DFT results

Calculations on Sb2GaP3 in R3 (on the lattice of In2GaP3) with DFT (r2SCAN) yield a theoretical Eg of 0.00 eV.

Calculations on Cs2K2Mg4SbAs3 in I4mm with evGW0@PBEsol yield a theoretical Eg of 1.65 eV.

With HSE06+D3, we obtain for monoclinic PbCdBr2I2 in C2/m, #12 a theoretical Eg of 3.39 eV.

Calculations on Pd3PtPb4 in Pm (on the lattice of Pd3PtSn4) with DFT (LDA) yield a theoretical Eg of 0.00 eV.

Calculations on rhombohedral ordered In0.5GaAl0.5O3 in R-3, #148 ((0001) plane strained biaxially by -0.75%) with DD-RSH-CAM yield a theoretical Eg of 6.17 eV.

With DFT (LDA), we obtain for AuAs in Imma a theoretical Eg of 0.00 eV.

Calculations on trigonal TiPtS3Se in P3m1, #156 ((0001) plane strained biaxially by +0.8%) with MS0 yield a theoretical Eg of 0.19 eV.

With DSH, we obtain for orthorhombic barium strontium oxide Ba3Sr4O7 in Immm, #71 a theoretical Eg of 5.36 eV.

With optPBE-vdW, we obtain for monoclinic Cu2Al2SO3 in Cm, #8 a theoretical Eg of 0.25 eV.

Calculations on trigonal SnGe4C7 in P3m1, #156 with hybrid DFT (HSE06) yield a theoretical Eg of 0.00 eV.

With QSGW, we obtain for pyrite-type zinc peroxide ((110) plane strained biaxially by +1%) a theoretical Eg of 6.03 eV. When ZnO2 (Pa-3) is measured, the band gap is 4.6 eV (nanostructure, optical absorption).

Calculations on tetragonal Ba-Al-Pt-Au compound BaAl2PtAu in I4mm, #107 with rVV10 yield a theoretical Eg of 0.00 eV.